First-principles data

PW91 run on Si5Ge3 (Cm) (remark: doubtful: it includes the strain energy of another functional's geometry) finished: formation energy = 0.10 eV per atom
LDA run on MgZn2CdO4 (Pm) (remark: doubtful: it includes the strain energy of another functional's geometry) finished: formation energy = -1.83 eV per atom
PET-MAD-S 1.6+D3(BJ) (machine-learned potential) run on Cd3ZnTe3S (R3m) finished: formation energy = -0.60 eV per atom
PBE run on InBr (Cmcm) finished: formation energy = -0.75 eV per atom [expt.: formation enthalpy -0.908 eV/atom (298 K)]
PBE run on Ni8GeSi7 (Pm) finished: formation energy = -0.47 eV per atom
PBE+D4 run on Ag2Cd (P6_3/mmc) (remark: doubtful: it includes the strain energy of another functional's geometry) finished: formation energy = 0.07 eV per atom
PBE+D3 run on InGaSeTe (R3m), freestanding sheet, 1-layer slab (remark: doubtful: it includes the strain energy of another functional's geometry) finished: formation energy = -0.32 eV per atom
PBE run on GaB5Sb5As (Cm) finished: formation energy = 0.34 eV per atom
PBE run on Cs2Sn2Cl3Br3 (Amm2) finished: formation energy = -1.42 eV per atom
LDA run on TiSnO4 (Cmmm) finished: formation energy = -2.61 eV per atom
PET-OMat-S (machine-learned potential) run on MnP-type VS finished: formation energy = -0.90 eV per atom [expt.: VS (phase not stated): formation enthalpy -188 kJ/mol (298 K)]
PET-OMat-S (machine-learned potential) run on FeNi2C (Cc) finished: formation energy = 0.07 eV per atom
TPSS run on LiInO2 (I41/amd) (remark: doubtful: it includes the strain energy of another functional's geometry) finished: formation energy = -1.78 eV per atom
rev-vdW-DF2 run on SnGeSeTe (R3m) finished: formation energy = -0.33 eV per atom
r2SCAN run on Ba4HfTiZr2O12 (I4/mmm) finished: formation energy = -3.62 eV per atom
PET-OMat-S (machine-learned potential) run on MnCo2 (P-3m1) finished: formation energy = 0.07 eV per atom
PBE+D3(BJ) run on 3R-MoSe2 (R3m), sheet, 1 layer finished: formation energy = -0.57 eV per atom
MS2 run on NaHTeO4 (P2_1/c) (remark: doubtful: it includes the strain energy of another functional's geometry) finished: formation energy = -1.20 eV per atom
PBE run on SiC (Iba2) finished: formation energy = 0.43 eV per atom [expt.: SiC (3C, F-43m): formation enthalpy -62.7 kJ/mol (298 K)]
PBE run on RuRh (R-3m) finished: formation energy = 0.05 eV per atom
PBE run on BaSrTi2O6 (Fm-3m) finished: formation energy = -3.12 eV per atom
PBE+D3(BJ) run on Bi2SbAsSeTe5 (Pm) finished: formation energy = -0.16 eV per atom
MACE-MPA-0 (machine-learned potential) run on CsCl-type MgRh (Pm-3m) finished: formation energy = -0.47 eV per atom
PET-MAD-S 1.6+D3(BJ) (machine-learned potential) run on corundum-type In2S3 finished: formation energy = -0.84 eV per atom [expt.: In2S3 (I41/amd): formation enthalpy -355.6 kJ/mol (298 K)]
PBEsol run on Ti5C2N3 (C2/m) finished: formation energy = -1.58 eV per atom
BLYP run on C54 TiSi2 (remark: doubtful: it includes the strain energy of another functional's geometry) finished: formation energy = -0.20 eV per atom [expt.: formation enthalpy -170.9 kJ/mol (powder, high-temperature calorimetry)]
WC run on LaSnPb2 (P4/mmm) (remark: doubtful: it includes the strain energy of another functional's geometry) finished: formation energy = -0.53 eV per atom
rVV10 run on GeSb2Se2Te2 (R3m), freestanding sheet, 1-layer slab finished: formation energy = -0.09 eV per atom
PBE run on KEuAu2Al2 (Cm) finished: formation energy = -0.37 eV per atom
SevenNet-l3i5 (machine-learned potential) run on FeCoB2 (Amm2) finished: formation energy = -0.40 eV per atom
r2SCAN run on Pt2Cu2TeS3 (I4/mmm) finished: formation energy = -0.05 eV per atom
r2SCAN run on Janus PtSSe (P3m1) (remark: doubtful: it includes the strain energy of another functional's geometry) finished: formation energy = -0.41 eV per atom